DFT results

PtRuRe2Si2 (Pmn21, No. 31), (100)-oriented surface, 7.9 Å film by RPBE (remark: doubtful: it includes the strain energy of another functional's geometry) => surface energy σ 2.14 J/m²
HgTe (F-43m) by PBE+D3(BJ) => volume 34.0 Å3/atom; vs measured: volume = 33.85 Å³/atom (diffraction)
CaHfAg2Sn4 (P4/mmm), neutral Ag vacancy (next to 4 Ca and 8 Sn), 32-atom cell by PBEsol => average nearest-neighbor outward relaxation at the defect site -0.009 Å, largest displacement of a host atom 0.086 Å
Sn3CuAu2 (Cmc21, No. 36), arsenic on the tin site (As_Sn) (next to 4 Au and 2 Cu), 16.7% As by LDA => near-Fermi-level density of states (DOS, window half-width ≈ 0.4 eV) 0.361 states/eV per atom
gamma-MoC (P-6m2, No. 187), (11-20)-oriented surface, 5.8 Å film by PBE => near-Fermi-level density of states (DOS, window half-width ≈ 0.2 eV) 0.591 states/eV per atom
cubic SnSrO3 (Pm-3m, No. 221) by r2SCAN => volume 13.5 Å3/atom; vs measured: SnSrO3 (Pnma): volume = 13.13 Å³/atom (diffraction)
MgTe (P6422), (10-10) surface, 14.2 Å film by r2SCAN => EA 3.88 eV
ordered In0.8Ga0.2As (Cm, No. 8), neutral vacancy on the indium sublattice (V_In) (site 2 of 4), 30-atom cell, from the pure elements by PBE (remark: doubtful: it includes the strain energy of another functional's geometry) => E_form 2.43 eV
RuIrSi4 (R-3m), (11-20) surface, 5.7 Å film by PET-OMat-S (machine-learned potential) => surface energy σ 1.26 J/m²
Al, (001)-oriented surface, 8.0 Å film by r2SCAN+D4 => surface energy σ 1.26 J/m²; vs measured: Al (Fm-3m): mean surface energy = 1.08 J/m² (solid at melting point)
Au5Sr (P6/mmm, No. 191), neutral vacancy on the gold sublattice (V_Au) (8-fold site), 36-atom cell by PBEsol => near-Fermi-level density of states (DOS, window half-width ≈ 0.4 eV) 0.350 states/eV per atom
wolframite-type WMnO4, (001)-oriented surface, 10.0 Å film by PBE+U (remark: doubtful: it includes the strain energy of another functional's geometry) => surface energy σ 0.88 J/m²
ZrLi2TeO6 (R3, No. 146), neutral vacancy on the lithium sublattice (V_Li) (site 1 of 2), 40-atom cell by PBEsol => M_tot per cell 0.999 μB, maximum local spin moment 0.100 μB
GaAlS3 (C2/m), (100) surface, 15.1 Å film by PBEsol+D3 (remark: doubtful: it includes the strain energy of another functional's geometry) => surface energy σ 0.41 J/m²
Zr2HfN3 (P-3m1, No. 164), neutral vacancy on the nitrogen sublattice (V_N) (next to 6 Zr), 24-atom cell by PBEsol => average nearest-neighbor outward relaxation at the defect site 0.049 Å, largest displacement of a host atom 0.049 Å
Al4P2S3, slab cut parallel to the (11-20) plane, about 8 Å thick (on the ordered crystal's own axes), with Se for the outermost S by PBE (remark: doubtful) => near-Fermi-level density of states (DOS, window half-width ≈ 0.2 eV) 0.564 states/eV per atom
ordered Ga0.8Al0.2Sb (Imm2, No. 44) by PET-OMat-S (machine-learned potential) => Debye temperature from elastic constants 257.2 K
Ba3Sr (P63/mmc), neutral Ba vacancy, 24-atom cell by PBE => near-Fermi-level density of states (DOS, window half-width ≈ 0.4 eV) 1.297 states/eV per atom
VCa2N3 (C2/c, No. 15), (001)-oriented surface, 17.2 Å film by PBE => EA 2.95 eV
Bi2Sc2Rb2S (I4/mmm, No. 139), tin on the bismuth site (Sn_Bi), 1 in 10 by PBE => cell length a 5.029 Å, c lattice constant 18.86 Å, average nearest-neighbor distance at the 4-coordinate dopant site 3.075 Å, ΔV_atom/V_atom 0.339 %
alpha-quartz BeF2 (P3121, No. 152), (0001)-oriented surface, 7.0 Å film by PBEsol => surface energy σ 0.88 J/m²
Al2NiRu (P4/mmm, No. 123), (110)-oriented surface, 10.5 Å film by PBEsol => surface energy σ 2.21 J/m²
Pd2CoTi3Ge3 (Amm2, No. 38), (010)-oriented surface, 5.7 Å film by WC => vacuum work function 3.77 eV
trigonal NbLiO3, (11-20)-oriented surface, 10.1 Å film by r2SCAN => EA 3.73 eV; vs measured: NbLiO3 (R3c): electron affinity = 1.5 eV